Calculated properties

At the rev-vdW-DF2 level, GeSi3O8 (C2) (+2% biaxial strain in the (001) plane) shows an electron effective mass of 0.58 electron masses. According to PBE+D3(BJ), hexagonal KPb2PCl2 (P-6m2) (under an applied pressure of 2 GPa) (remark: without LO-TO splitting) has a highest zone-center phonon of 256 cm⁻¹. According to vdW-DF-C09, hexagonal Co3Zn2O8 (P63mc) has a largest spin moment on one atom of 0.624 μB. According to MACE-MPA-0 (machine-learned potential), AlB2-type TaB2 (P6/mmm) (at 2 GPa) has a volume of 9.1 Å³ per atom. Measurements on TaB2 (P6/mmm) at ambient pressure find a volume of 8.81 Å³/atom (diffraction). At the WC level, monoclinic NbTiSi4 (C2/m) (+1.5% biaxial strain parallel to (001), zero out-of-plane strain) shows a density of states within about 0.4 eV of the Fermi level of 0.427 states/eV per atom. At the SevenNet-l3i5 (machine-learned potential) level, Sc2InGaO6 (R3) (-3.6% biaxial strain in the (0001) plane) shows a volume of 11.4 Å³ per atom. At the GGA-PBE level, monoclinic ordered Ga0.5Al1.5O3 (Cm) shows a shortest distance from O to its first shell of neighbours of 1.773 Å and a longest distance from O to its first shell of neighbours of 2.087 Å. At the PET-OMat-S (machine-learned potential) level, monoclinic double perovskite barium neodymium niobate (C2/m) shows a volume of 16.4 Å³ per atom. In experiments on it, the volume is 15.69 Å³/atom (diffraction). According to PBE+U, hexagonal KLiMnF4 (P63) has a largest spin moment on one atom of 4.620 μB. According to r²SCAN, NiAs-type PtSn (P63/mmc) has a density of states within about 0.2 eV of the Fermi level of 0.351 states/eV per atom and a mean Fermi velocity of 10.47 10⁵ m/s. At the LAK level, RuZr2N3 (P-3m1) shows a formation energy of -1.16 eV per atom. According to PET-OMAD-S (machine-learned potential), monoclinic ordered Ta0.25Nb0.75P (C2) (+2% [100] uniaxial strain) has an energy relative to the unstrained cell of 6.327 meV/atom and a uniaxial stress, positive in tension of 6.497 GPa. At the GW (G0W0 from PBE) level, orthorhombic lead titanate (Amm2) (biaxially strained by +1% in the (001) plane) shows a computed smallest direct gap of 4.267 eV. According to GFN1-xTB (tight binding), 3C-silicon carbide (+2% [110] uniaxial strain) has a hole mass (harmonic mean over directions) of 0.731 m_e, an energy relative to the unstrained cell of 4.821 meV/atom and a uniaxial stress, positive in tension of 6.833 GPa. Experiment gives unstrained SiC (3C, F-43m) a hole mass of 0.45 m_e. According to GGA-PBE, trigonal lanthanum scandate (P3m1) has a formation energy of -3.31 eV per atom. At the CHGNet 0.3.0+D3(BJ) (machine-learned potential) level, antiperovskite Ca3SnO (Pm-3m) (+0.75% uniaxial strain along [001]) shows a volume of 22.2 Å³ per atom. When unstrained Ca3SnO (Pm-3m) is measured, the volume is 22.59 Å³/atom (diffraction). At the GGA-PBE level, LuTaO4 (P2/c) (+3% biaxial strain in the (001) plane) shows a computed smallest direct gap of 4.333 eV. At the AM05 level, orthorhombic ordered InP0.75As0.25 (Amm2) shows a volume of 26.7 Å³ per atom. At the revTPSS level, zincblende Si0.5Ge0.5 (F-43m) (under an applied pressure of 2 GPa) shows a volume of 21.0 Å³ per atom. According to LDA, cubic ZrSn3C4 (P-43m) (+1.5% [001] uniaxial strain, lateral dimensions fixed) has an electron effective mass of 0.39 electron masses. At the GGA-PBEsol level, rhombohedral ZrTa6C7 (R-3m) shows a density of states within about 0.4 eV of the Fermi level of 0.295 states/eV per atom. According to GGA-PBE, rhombohedral indium oxide (+2% biaxial strain parallel to (0001), zero out-of-plane strain) has an energy relative to the unstrained cell of 11.58 meV/atom and a mean in-plane stress, positive in tension of 7.057 GPa. At the PET-OMat-S+D3(BJ) (machine-learned potential) level, rhombohedral ScSbSe2Te (R3m) (remark: without LO-TO splitting) shows a highest zone-center phonon of 256 cm⁻¹. At the r²SCAN level, monoclinic ordered Sn0.625Ge0.375 (Cm) (+3% [010] uniaxial strain) shows a density of states within about 0.2 eV of the Fermi level of 0.060 states/eV per atom, an energy relative to the unstrained cell of 6.370 meV/atom and a uniaxial stress, positive in tension of 2.271 GPa. According to PBE+D3(BJ), SiS2-type beryllium chloride has a hole mass (harmonic mean over directions) of 3.046 m_e. According to r²SCAN, InGa2BN4 (P3m1) (at 8 GPa) has a volume of 10.6 Å³ per atom. According to r²SCAN, tetragonal silica (I4/mmm) (under an applied pressure of 9 GPa) has a computed smallest direct gap of 6.034 eV. Experimentally, SiO2 (P42/mnm) at ambient pressure has an optical gap of 8.75 eV (single crystal, 290 K, optical absorption threshold). According to optB88-vdW, trigonal lanthanum oxyselenide (P-3m1) has a hole mass (harmonic mean over directions) of 0.901 m_e. At the GGA-PBEsol level, orthorhombic GaAl2N3 (Cmc21) (biaxially strained by -0.8% in the (001) plane) shows a lowest optical phonon at the zone centre (negative if imaginary) of 132.8 cm⁻¹ and a mean electronic relative permittivity of 4.932. According to r2SCAN+D3(BJ), GaN5O14 (I-4) (+1.5% biaxial strain in the (001) plane) has a volume of 12.3 Å³ per atom. When unstrained GaN5O14 (C2) is measured, the volume is 12.78 Å³/atom (173 K, diffraction). According to WC, stage-1 LiC6 has a density of states within about 0.2 eV of the Fermi level of 0.164 states/eV per atom. According to GGA-PBEsol, orthorhombic LaTiNO2 (Pmma) has a density of 6.383 g/cm³, a mean distance to the nearest neighbour of 2.072 Å, a lattice constant a of 5.589 Å, a lattice constant b of 3.833 Å, a lattice constant c of 5.652 Å and a shortest distance from Ti to another atom of 1.911 Å.